PET-MAD-S 1.6 (machine-learned potential) gives Nb<sub>2</sub>TaIr in #131 a lowest optical phonon at the zone centre (negative if imaginary) of 86.08 cm⁻¹.
SevenNet-l3i5 (machine-learned potential) gives KLa2RuO6 in C2/m (remark: not the ground state) a lowest optical phonon at the zone centre (negative if imaginary) of 74.89 cm⁻¹.
DFT-HSE06 predicts that PbS in P21/m has a lowest optical phonon at the zone centre (negative if imaginary) of 27.22 cm⁻¹.
PET-OMat-S (machine-learned potential) gives LaCdGa<sub>2</sub>Al in #119 a lowest optical phonon at the zone centre (negative if imaginary) of 47.33 cm⁻¹.
DFT-HSE06 predicts that CaAuAg<sub>3</sub> in #107 has a lowest optical phonon at the zone centre (negative if imaginary) of 68.52 cm⁻¹.
DFT-r2SCAN predicts that CaLiLuIn in #216 has a lowest optical phonon at the zone centre (negative if imaginary) of 99.41 cm⁻¹.
PET-OMAD-S (machine-learned potential) gives Al7As2Sb5 in R3m a lowest optical phonon at the zone centre (negative if imaginary) of 30.97 cm⁻¹.
DFT-PBEsol gives Bi2Se3 in P21/m (-3% biaxial strain in the (100) plane) a lowest optical phonon at the zone centre (negative if imaginary) of 37.37 cm⁻¹.
PET-OMat-S (machine-learned potential) gives V<sub>2</sub>RhSi<sub>2</sub> in #127 a lowest optical phonon at the zone centre (negative if imaginary) of 117.4 cm⁻¹.
DFT-r2SCAN gives Cs<sub>2</sub>NaGaI<sub>4</sub> in #10 a lowest optical phonon at the zone centre (negative if imaginary) of 16.39 cm⁻¹, a mean electronic relative permittivity of 3.453 and a long-wavelength refractive index (mean over directions) of 1.858.
DFT-PBEsol predicts that silicon(IV) selenide (SiSe<sub>2</sub>) in #154 has a lowest optical phonon at the zone centre (negative if imaginary) of 32.33 cm⁻¹, a mean electronic relative permittivity of 8.358, a long-wavelength refractive index (mean over directions) of 2.891 and a birefringence (extraordinary less ordinary index) of 0.322.
PET-OMat-S (machine-learned potential) gives chalcopyrite AISe (biaxial ε<sub>∥</sub> = +1%, (110) plane) a lowest optical phonon at the zone centre (negative if imaginary) of 28.84 cm⁻¹.
r2SCAN+rVV10 predicts that bismuth trisulfide (Bi<sub>2</sub>S<sub>3</sub>) in #12 has a lowest optical phonon at the zone centre (negative if imaginary) of 41.28 cm⁻¹.
HSE06+D3(BJ) gives AgHSe in #39 (+3% (100) biaxial strain, out-of-plane dimension fixed) (remark: doubtful: it relaxed to a cell whose proportions differ from the given one's by over 8%) a lowest optical phonon at the zone centre (negative if imaginary) of 47.58 cm⁻¹.
DFT-r2SCAN gives Zn2As2O7 in C2/c a lowest optical phonon at the zone centre (negative if imaginary) of 78.62 cm⁻¹, a mean electronic relative permittivity of 3.365 and a long-wavelength refractive index (mean over directions) of 1.834.
DFT-PBEsol predicts that Cs<sub>2</sub>RbNi<sub>3</sub>H<sub>9</sub> in #166 has a lowest optical phonon at the zone centre (negative if imaginary) of 51.52 cm⁻¹.
r2SCAN+D3(BJ) predicts that Mg<sub>2</sub>ZnI<sub>6</sub> in #12 (with the lattice vectors of Mg<sub>2</sub>CdI<sub>6</sub>) has a lowest optical phonon at the zone centre (negative if imaginary) of 34.81 cm⁻¹.
DFT-PBEsol gives ilmenite-type calcium metaplumbate in #148 a lowest optical phonon at the zone centre (negative if imaginary) of 100.2 cm⁻¹, a mean electronic relative permittivity of 4.931, a long-wavelength refractive index (mean over directions) of 2.221 and a birefringence (extraordinary less ordinary index) of -0.193.
DFT-HSE06 predicts that La<sub>2</sub>RhAu in #160 has a lowest optical phonon at the zone centre (negative if imaginary) of 65.12 cm⁻¹.
SevenNet-0 (machine-learned potential) gives VCrNi<sub>8</sub> in #83 (biaxial ε<sub>∥</sub> = -2.4%, (001) plane) a lowest optical phonon at the zone centre (negative if imaginary) of 152.5 cm⁻¹.
MACE-MPA-0 (machine-learned potential) predicts that YNi<sub>2</sub>Ga<sub>2</sub>C in #123 has a lowest optical phonon at the zone centre (negative if imaginary) of 60.72 cm⁻¹.
DFT-r2SCAN predicts that BaAg<sub>2</sub>SnS<sub>4</sub> in #23 (uniaxial strain ε = -1.2% along [010]) has a lowest optical phonon at the zone centre (negative if imaginary) of 48.09 cm⁻¹.
DFT-r2SCAN predicts that Al7P5As2 in R3m has a lowest optical phonon at the zone centre (negative if imaginary) of 52.17 cm⁻¹, a mean lattice thermal conductivity at 300 K of 53.02 W/(m K), a lattice thermal conductivity across the c axis at 300 K of 64.97 W/(m K), a lattice thermal conductivity along the c axis at 300 K of 29.10 W/(m K) and a mean lattice thermal conductivity at 300 K with a single isotope of each element of 53.02 W/(m K).
SevenNet-l3i5 (machine-learned potential) gives Be5NbO6 in C2/m a lowest optical phonon at the zone centre (negative if imaginary) of -326.7 cm⁻¹.
DFT-PBEsol gives TiAu<sub>2</sub> in #139 (uniaxial strain ε = +1.6% along [100]) a lowest optical phonon at the zone centre (negative if imaginary) of 118.5 cm⁻¹.
Measurements on unstrained Ba2SiO4 (Pnma) find a refractive index of 1.83 (at 589 nm, greatest principal value). DFT-PBEsol gives dibarium silicate (Ba<sub>2</sub>SiO<sub>4</sub>) in #70 (with the lattice vectors of Sr<sub>2</sub>SiO<sub>4</sub>) a lowest optical phonon at the zone centre (negative if imaginary) of -51.11 cm⁻¹, a mean electronic relative permittivity of 3.576 and a long-wavelength refractive index (mean over directions) of 1.891.
Experimentally, unstrained BaTiO3 (P4mm) has an electronic permittivity of 5.76 (square of refractive index). Experimentally, unstrained BaTiO3 (orthorhombic, Amm2) has a refractive index of 2.395 (at 589 nm, least principal value). DFT-PBEsol predicts that barium titanium oxide (BaTiO<sub>3</sub>) in #38 (sheared by +3% between the [010] and [001] axes) has a lowest optical phonon at the zone centre (negative if imaginary) of -78.48 cm⁻¹, a mean electronic relative permittivity of 6.082 and a long-wavelength refractive index (mean over directions) of 2.466.
Experiment gives unstrained SiC (6-layer polytype, P63mc) a size of the birefringence of 0.043 (at 589 nm, Thibault's sodium-light value). Experiment gives unstrained SiC (phase not stated) an electronic permittivity of 6.7 (approximate) and a refractive index of 2.65 (visible). DFT-PBEsol gives 27R-carborundum (biaxial ε<sub>∥</sub> = +1.6%, (0001) plane) a lowest optical phonon at the zone centre (negative if imaginary) of 98.51 cm⁻¹, a mean electronic relative permittivity of 7.267, a long-wavelength refractive index (mean over directions) of 2.696 and a birefringence (extraordinary less ordinary index) of 0.027.
SevenNet-0 (machine-learned potential) gives In<sub>4</sub>AsBi<sub>3</sub> in #215 a lowest optical phonon at the zone centre (negative if imaginary) of 37.79 cm⁻¹.
DFT-PBEsol gives Mg<sub>2</sub>La<sub>3</sub>Ga in #65 a lowest optical phonon at the zone centre (negative if imaginary) of 17.75 cm⁻¹, an electron-phonon coupling constant λ of 0.839 and an electrons' mean free path at 300 K of 1.787 nm.
DFT-r2SCAN gives Mg<sub>2</sub>Cd<sub>3</sub>SeTe<sub>4</sub> in #160 (biaxial ε<sub>∥</sub> = +1.6%, (10-10) plane) a lowest optical phonon at the zone centre (negative if imaginary) of 22.41 cm⁻¹.
SG4 gives GaAl<sub>4</sub>N<sub>2</sub>P<sub>3</sub> in #119 (biaxial ε<sub>∥</sub> = -0.8%, (001) plane) a lowest optical phonon at the zone centre (negative if imaginary) of 79.86 cm⁻¹.